Within r²SCAN, orthorhombic perovskite strontium stannate (Pnma) is found to have a maximum eigenvalue of the hole effective-mass tensor of 2.34 m0, a separation ΔE between the top valence band and the next lower band at the hole band edge of 0.00 eV, a smallest separation ΔE$_{min}$ to the next band for near-edge hole states of 0.00 eV and an abs(E$_{v}$↑ − E$_{v}$↓) of 0.00 eV.
AlCdSbTe(010) surface (Pmn2$_{1}$) (against: Si) was studied in r²SCAN+rVV10, where its VBM depth below vacuum (semi-local functional) equals 5.02 eV and its electron affinity at the semilocal level equals 3.48 eV.
In experiments on ZrSiS (P4/nmm), the bulk modulus is 141 GPa (tetragonal PbFCl-type, high-pressure synchrotron XRD). Within GGA-PBEsol, zirconium silicon sulfide (P4/nmm) is found to have a bulk modulus B$_{0}$ of 141 GPa.
Within r²SCAN, Bi$_{2}$LuO$_{4}$Br (P4/mmm) is found to have a formation energy of -2.15 eV per atom.
Within G0W0@r²SCAN, ordered InSe$_{0.5}$S$_{0.5}$ (P3m1) is found to have a computed E$_{g}$^QP (G₀W₀) of 1.39 eV.
Within r²SCAN, the (11-20) surface of Hf2Ta2Al3 (P6/mmm) is found to have an E$_{vac}$ − E$_{F}$ of 4.41 eV.
AsS$_{2}$ (P2$_{1}$) was studied in HSE, where its computed minimum vertical gap between the valence and conduction bands equals 2.06 eV.
orthorhombic BTO(031) surface was studied in r²SCAN+rVV10, where its E$_{surf}$ equals 1.43 J m⁻².
gamma-C2S(100) surface was studied in r²SCAN, where its electron affinity at the semilocal level equals -0.03 eV and its VBM depth below vacuum (semi-local functional) equals 4.77 eV.
Within r²SCAN, an Al self-interstitial in ordered In$_{0.75}$Al$_{0.25}$N (Cm) (remark: may include the filling of a band, with the framework broken) is found to have a binding energy for single-Al insertion of -2.34 eV.
Within r²SCAN+U, V$_{2}$TiO$_{4}$ (Cmmm) is found to have a volumetric mass density of 4.59 g/cm3 and an energy relative to competing phases of 56 meV atom⁻¹.
Within GGA-PBEsol, the (10-10) surface of Sc5Pb3 (P63/mcm) is found to have an E$_{surf}$ of 1.26 J m⁻².
GaPt$_{3}$B (R32) was studied in r²SCAN, where its total magnetic moment per atom equals 0.00 Bohr magnetons per atom.
Within r²SCAN, cadmium germanium phosphide chalcopyrite is found to have a shallow-donor binding energy in the hydrogenic effective-mass approximation of 8.3 meV, an a$_{B}$* of a hydrogen-like donor of 65.4 Å and a static dielectric constant for point-charge screening of 13.2.
Within r²SCAN+U, ZnCu$_{24}$Ba$_{7}$O$_{32}$ (P1) is found to have an atomic volume of 14.7 Å3/atom.
Within DD-RSH-CAM with spin-orbit coupling, CuGa5Se8 (P-42m) is found to have a computed E$_{gap}$ of 1.91 eV.